crystal; space group; method; result; observed
FeLiO2; Pnnm, orthorhombic; HSE; V/N 8.6 Å3/atom; -
AlIrTh; Pnma, orthorhombic; GGA-PBE; net magnetic moment μ 0.00 μ_B/atom; -
alpha-CsPbI3; Pm-3m; r2SCAN+rVV10; "frequency of the lowest Γ-point optical mode 12 1/cm; highest Γ-point phonon frequency including LO–TO splitting 133 1/cm"; -
L12 TiPt3; Pm-3m; the RPA on formation and cohesion (on PBE's orbitals); RPA formation energy -0.89 eV per atom; -
CoF6Fe2; C2/m, monoclinic; r2SCAN+U; "largest atomic magnetic moment 3.47 μ_B; magnetisation μ_0M 0.55 T; energy by which FM order is favored over the best competing order -19 meV per magnetic atom"; -
SbAsTeSe2; R3m; HSE06+D3; "computed smallest direct band-gap energy E_g,dir 0.20 eV; volumetric mass density 6.43 g/cm^3; decomposition energy (negative if stable) 7 meV atom⁻¹"; -
Ag2F6Pd; P-31m, trigonal; HSE; computed smallest direct band-gap energy E_g,dir 2.30 eV; -
ClI2Re3S3; P-1, triclinic; GGA-PBE; net magnetic moment μ 0.00 μ_B/atom; -
YAgS2; R-3m; GGA-PBEsol; net magnetic moment μ 0.00 μ_B/atom; -
YNiSi; Pnma; GGA-PBEsol; formation energy per atom -0.88 eV per atom; -
K3Na(SO4)2; P-3m1; GGA-PBE; V/N 15.4 Å3/atom; volume 14.59 Å³/atom (diffraction)
Bi2ReO6F; Cc; r2SCAN+rVV10; "volumetric mass density 8.52 g/cm^3; decomposition energy (negative if stable) 35 meV atom⁻¹; cohesive energy 4.81 eV per atom"; -
Ac2RaS4; I-42d, tetragonal; r²SCAN; "volumetric mass density 6.78 g/cm^3; cohesive energy 5.37 eV per atom"; -
AsBa2P5; P1, triclinic; HSE; computed smallest direct band-gap energy E_g,dir 1.34 eV; -
Ba2YVO6; Cmc21; r²SCAN; formation energy per atom -3.19 eV per atom; -
ScSe3Si; R-3, rhombohedral; r2SCAN+rVV10; V/N 24.3 Å3/atom; -
CeLaNi2P2; P-3m1, trigonal; r²SCAN; net magnetic moment μ 0.15 μ_B/atom; -
KSbTe3Th2; Cc, monoclinic; r2SCAN+rVV10; "volumetric mass density 7.54 g/cm^3; decomposition energy (negative if stable) 81 meV atom⁻¹; cohesive energy 4.71 eV per atom"; -
spinel Fe2GeO4; -; r2SCAN+rVV10; net magnetic moment μ 1.14 μ_B/atom; -
MgTe2O5; Pnma; HSEsol; formation energy per atom -1.52 eV per atom; -
HfZrIr; Fmmm; r²SCAN; formation energy per atom -0.74 eV per atom; -
RbRa2Nb3O10; P4/mmm; HSE; computed E_gap 2.93 eV; -
Cr3NV; P4/mmm, tetragonal; r²SCAN; V/N 11.5 Å3/atom; -
BeNiZnZr; F-43m, cubic; r2SCAN+rVV10; formation energy per atom -0.29 eV per atom; -
As3KPd; Cmcm, orthorhombic; HSEsol; computed E_gap 0.79 eV; -
K5Mo11O31; Pm, monoclinic; r2SCAN+U; formation energy per atom -2.03 eV per atom; -
LiMo4S8; P-6m2, hexagonal; r²SCAN; V/N 19.2 Å3/atom; -
CoFeGd2I; P63/mmc, hexagonal; r²SCAN; "largest atomic magnetic moment 7.32 μ_B; magnetisation μ_0M 1.13 T; absolute spin polarisation at the Fermi level 34 %; energy by which FM order is favored over the best competing order -114 meV per magnetic atom"; -
LaMg3N3; P63/mmc, hexagonal; r²SCAN; formation energy per atom -1.02 eV per atom; -
Be2Co3OsTa2; Pn-3m, cubic; r²SCAN; formation energy per atom -0.21 eV per atom; -
Br3Cl3Zr2; P-62m, hexagonal; HSE; computed smallest direct band-gap energy E_g,dir 1.12 eV; -
Cl4CsSc; P-62m, hexagonal; r2SCAN+rVV10; "volumetric mass density 2.84 g/cm^3; decomposition energy (negative if stable) 65 meV atom⁻¹; cohesive energy 4.18 eV per atom"; -